## In2Al3As4P [R3m]
TPSS results
calculated band gap: 1.01 eV

## NaLiTe [P4_2/mmc]
PET-MAD-S 1.6 (machine-learned potential) results
elastic constant C44: 9.67 GPa
Poisson's ratio (Hill average): 0.290
longitudinal speed of sound in a polycrystal: 3.530 km/s
transverse speed of sound in a polycrystal: 1.919 km/s
elastic Debye temperature: 210.6 K

## Ti3Pt2Au [P4/mmm]
OFR2 results
density of states within about 0.2 eV of the Fermi level: 1.191 states/eV per atom

## GaAl2BP4 [R3m], +2.4% biaxial strain in the (0001) plane, other dimensions held
M05-2X results
calculated band gap: 3.78 eV

## PtTe [Cmcm]
BEEF-vdW results
density of states within about 0.2 eV of the Fermi level: 0.455 states/eV per atom
mean Fermi velocity: 7.470 10⁵ m/s
Drude plasma energy (mean over directions): 5.880 eV
resistivity times mean free path, ρλ (mean over directions): 12.71 10⁻¹⁶ Ω m²

## TiRhAs [F-43m]
PBEsol results
static dielectric constant: 26.2

## Ba2MgSeO6 [Fm-3m]
PBEsol results
shear modulus (Hill average): 80.04 GPa
Young's modulus (Hill average): 198.8 GPa
elastic constant C11: 201.1 GPa
elastic constant C12: 91.99 GPa
elastic constant C44: 103.5 GPa

## Zr2LiS4 [P2/m]
PBEsol results
density: 3.826 g/cm³
mean distance to the nearest neighbour: 2.566 Å
lattice constant a: 6.162 Å
lattice constant b: 3.563 Å
lattice constant c: 6.279 Å
β of the conventional cell: 90.24 °

## CrP2 [P-6m2]
WC results
elastic constant C44: 97.34 GPa
Poisson's ratio (Hill average): 0.271
longitudinal speed of sound in a polycrystal: 7.519 km/s
transverse speed of sound in a polycrystal: 4.213 km/s
elastic Debye temperature: 578.3 K

## ZrNbRe2 [P4/mmm], +1.12% shear deformation between [100] and [001]
PBEsol results
remark: without LO-TO splitting
highest zone-center phonon: 282 cm-1

## Sc2S [P-3m1], +3.6% [1-100] uniaxial strain, lateral dimensions fixed
HSE06 results
lowest optical phonon at the zone centre (negative if imaginary): 167.4 cm⁻¹

## Sc2InAlN4 [R3m]
AM05 results
calculated band gap: 0.90 eV

## Ag2GaAlS4 [I-4]
PBEsol results
volume: 20.8 Å³/atom

## MgTaN2 [P4/mmm]
RPA@r2SCAN results
formation energy: -1.18 eV/atom

## IrC [P63/mmc], on the lattice of IrB
r2SCAN results
mean distance to the nearest neighbour: 2.118 Å
mean distance from the C site to its 2 nearest neighbours: 1.996 Å

## InGa5Sb6 [R3], +2% equibiaxial strain in (0001)
HSE06 results
calculated band gap: 0.31 eV

## La3AlO [Pm-3m], +2.25% shear deformation between [110] and [001]
r2SCAN+D3(BJ) results
density of states within about 0.2 eV of the Fermi level: 0.584 states/eV per atom
energy relative to the unstrained cell: 1.393 meV/atom
shear stress: 0.815 GPa

## TiWTaC3 [Imm2]
r2SCAN results
density of states within about 0.2 eV of the Fermi level: 0.337 states/eV per atom
Drude plasma energy (mean over directions): 6.632 eV
resistivity times mean free path, ρλ (mean over directions): 8.254 10⁻¹⁶ Ω m²

## LiAgCaPbBr6 [R3]
r2SCAN results
mean electronic relative permittivity: 3.850
long-wavelength refractive index (mean over directions): 1.962
birefringence (extraordinary less ordinary index): -0.013

## MoHf2S6 [R-3]
rVV10+SOC results
density of states within about 0.2 eV of the Fermi level: 0.399 states/eV per atom
largest spin moment on one atom: 1.498 μB
largest orbital moment on one atom, in size: 0.057 μB

## Al3P2As [I-4m2]
PET-MAD-S 1.6 (machine-learned potential) results
bulk modulus: 75 GPa

## CaFe2O3 [Immm]
PBEsol results
volume: 10.7 Å³/atom

## Ca2In2S5 [P-3m1], +0.8% equibiaxial strain in (0001)
HSE06+D3 results
strain normal to the (0001) plane: -0.634 %

## Ba2SrIn2O6 [C2/m]
SevenNet-0 (machine-learned potential) results
volume: 20.0 Å³/atom

## KLiPdCl6 [P312], -1.6% equibiaxial strain in (11-20)
PBEsol results
volume: 25.7 Å³/atom

## BaSrH3Br [C2/m]
PET-OMat-S (machine-learned potential) results
shear modulus (Hill average): 18.08 GPa
Young's modulus (Hill average): 45.50 GPa
highest zone-centre vibration of the computed cell: 990.5 cm⁻¹
energy of mixing from Ba2H3Br and Sr2H3Br in the P-3m1 structure: 7.376 meV/atom
Poisson's ratio (Hill average): 0.258
longitudinal speed of sound in a polycrystal: 3.640 km/s

## Gd3As2Bi [P-3m1]
MACE-MPA-0 (machine-learned potential) results
volume: 27.7 Å³/atom

## BeAl2Te3Se [P1]
r2SCAN results
volume: 27.5 Å³/atom

## KRbLi2Te2 [P4mm]
r2SCAN+D4 results
static dielectric constant: 7.9

## Rb2AcYSe4 [P2/m]
PBEsol results
remark: without LO-TO splitting
highest zone-center phonon: 175 cm-1

## MnZnP2O7 [C2]
PBEsol results
elastic Debye temperature: 496.5 K

## 1T-ZrTe2, +4.5% strain applied along the [1-100] axis
r2SCAN+D3(BJ) results
lattice constant a: 4.113 Å
lattice constant c: 6.640 Å
density: 6.076 g/cm³
mean distance to the nearest neighbour: 2.905 Å
shortest distance from Zr to its first shell of neighbours: 2.905 Å
longest distance from Zr to its first shell of neighbours: 2.939 Å
experimental value: unstrained ZrTe2 (P-3m1): a = 3.946, c = 6.624 Å (single crystal, single-crystal X-ray diffraction), density 6.38 g/cm³